Simulation summary

PET-OMat-S+D3(BJ) (machine-learned potential) run on O (P3221) (remark: without LO-TO splitting) finished: highest Γ-point phonon frequency = 934 1/cm
MS1 run on CoAsS (Pca21) finished: mean atomic volume = 14.4 Å^3/atom [lab value: volume = 14.49 Å³/atom (diffraction)]
DFT (LDA) run on Bi3GaO (Pm-3m) finished: average DOS within approximately ±0.2 eV of the Fermi level = 0.837 states/eV per atom
SevenNet-l3i5 (machine-learned potential) run on Ag2CoSnS4 (I-42m), +0.8% biaxial strain in the (100) plane finished: mean atomic volume = 23.1 Å^3/atom
hybrid DFT (HSE06) run on Al3Ga2P3As2 (Imm2) finished: calculated energy band gap = 2.13 eV
DFT (r2SCAN) run on GaAl2N3 (Imm2) finished: Voigt–Reuss–Hill shear modulus = 125.5 GPa, E_Hill = 313.1 GPa, Voigt-Reuss-Hill Poisson ratio ν_VRH = 0.247, H_V (empirical estimate) = 18.95 GPa, aggregate compressional wave velocity V_P = 9.359 km s⁻¹
DFT (r2SCAN) run on Zn3MoN4 (Pmn21) finished: calculated energy band gap = 2.46 eV
DFT (r2SCAN) run on In4PbP4Se (R3m) finished: E_form = -0.32 eV per atom